Computed values

PBE gives AlInCu₂Se₄ (I4̄, No. 82) ([100] axis strained by +3%, remaining dimensions unchanged) a calculated min. direct gap of 0.225 eV.
PBE gives AlIn₂P₂As (P3m1, No. 156) (pressurized to 0.5 GPa) a calculated min. direct gap of 0.864 eV.
r2SCANh gives Ga₂InAlS₆ (R3, No. 146) ((0001) plane strained biaxially by +2.4%) a calculated min. direct gap of 2.092 eV.
GW (G₀W₀@PBE) gives YLaO₃ (P3m1, No. 156) a calculated min. direct gap of 6.038 eV.
BLYP predicts that Ta2O5 (Cmmm) (+4.5% uniaxial strain along [001]) has a calculated min. direct gap of 2.336 eV. When unstrained Ta2O5 (Amm2) is measured, the band gap is 4.0 eV (powder, diffuse reflectance).
PBE gives cubic ZrBaO₃ (Pm3̄m, No. 221) (+1.5% biaxial (001) strain at constant perpendicular cell length) a calculated min. direct gap of 3.358 eV. In experiments on unstrained ZrBaO3 (cubic perovskite, Pm-3m), the smallest direct gap is 4.89 eV (UV-visible transmittance).
B3PW91 gives SrO (P63/mmc) (on the lattice of BaO) a calculated min. direct gap of 3.987 eV. Experiment gives unstrained SrO (NaCl type, Fm-3m) a smallest direct gap of 5.79 eV (single crystal, 2 K, direct gap at X point).
GLLB-SC predicts that Al₄PAs₂Sb (Pmm2, No. 25) ([001] axis strained by +1%, remaining dimensions unchanged) has a calculated min. direct gap of 1.812 eV.
TPSS predicts that Mg2CdWSe6 (Imm2) has a calculated min. direct gap of 0.390 eV.
GW (G₀W₀@LDA) predicts that cubic SrTiO3 (Pm-3m) (+2.4% uniaxial strain along [111]) has a calculated min. direct gap of 3.691 eV. When unstrained SrTiO3 (cubic perovskite, Pm-3m) is measured, the smallest direct gap is 3.77 eV (single crystal, 300 K, spectroscopic ellipsometry).
LAK predicts that SiGe (P3m1) has a calculated min. direct gap of 1.050 eV.
B3LYP predicts that cubic K2TeCl6 (Fm-3m) (at 4 GPa) has a calculated min. direct gap of 3.732 eV.
HSEsol predicts that PbZrN2 (P3m1) has a calculated min. direct gap of 1.627 eV.
GFN1-xTB (tight binding) gives Ag₆MgCl₈ (Fm3̄m, No. 225) ((110) plane strained biaxially by -1.6%) a calculated min. direct gap of 1.901 eV.
vdW-DF-C09 predicts that HfSeS (P-3m1) has a calculated min. direct gap of 1.064 eV.
PBEsol gives zinc-blende AlP (F4̄3m, No. 216) ([001] axis strained by +3%, remaining dimensions unchanged) a calculated min. direct gap of 2.832 eV. As measured, unstrained AlP (zincblende, F-43m) has a smallest direct gap of 3.62 eV (298 K).
HSE06@PBE predicts that Mg3ZnO4 (Pm-3m) (+2.4% shear strain between [001] and [110]) has a calculated min. direct gap of 4.781 eV.
PBE0@PBE predicts that AlInO₃ (R3̄c, No. 167) has a calculated min. direct gap of 4.413 eV.
HSE06 gives ScGaO₃ (R3c, No. 161) a calculated min. direct gap of 5.260 eV.
GLLB-SC gives otavite (CdCO3) (R-3c) a calculated min. direct gap of 5.987 eV.
PBEsol predicts that ordered AlSe₀.₂₅S₀.₇₅ (Pm, No. 6) has a calculated min. direct gap of 1.814 eV.
PBEsol+D3 gives ordered SnS₁.₅Se₀.₅ (P3m1, No. 156) (pressurized to 1 GPa) a calculated min. direct gap of 0.951 eV.
LAK predicts that MgScAlO4 (R3m) (+1.6% uniaxial strain along [11-20], other dimensions held) has a calculated min. direct gap of 5.237 eV.
r2SCAN+D3(BJ)-ATM predicts that PtZrS₄ (P2/c, No. 13) (pressurized to 4 GPa) has a calculated min. direct gap of 0.613 eV.
LDA predicts that Pb2SeTe (P4mm) (+1% uniaxial strain along [001]) has a calculated min. direct gap of 0.419 eV. Measurements on unstrained PbSe0.5Te0.5 (alloy, Fm-3m) find a band gap of 0.3 eV (300 K, optical gap).
PBE0@PBE gives a two-dimensional crystal of Sn₄ZrHfS₁₂ (+4% uniaxial strain along the shortest lattice vector, other dimensions fixed) a calculated min. direct gap of 2.840 eV.
LDA predicts that Cs2AgSbCl6 double perovskite (Fm-3m) (-1% biaxial strain in the (110) plane) has a calculated min. direct gap of 2.124 eV.
HSE06 gives Pb2InNbO6 (Pmm2) a calculated min. direct gap of 3.577 eV.
PBEsol0 gives Bi2TaPO8 (Cm) a calculated min. direct gap of 5.012 eV.
PBE0@PBE predicts that a two-dimensional crystal of ordered ZrS₀.₅Se₁.₅ has a calculated min. direct gap of 2.144 eV.
AM05 gives TaBiBa₂O₆ (Pmm2, No. 25) (under uniaxial strain of +3% in the [001] direction) a calculated min. direct gap of 2.380 eV. As measured, TaBiBa2O6 (R-3) has a band gap of 3.2 eV (film, 40 nm, optical absorption).
GW (G₀W₀@PBE) gives ordered W₀.₅Mo₀.₅Te₂ (P6̄m2, No. 187) a calculated min. direct gap of 1.312 eV.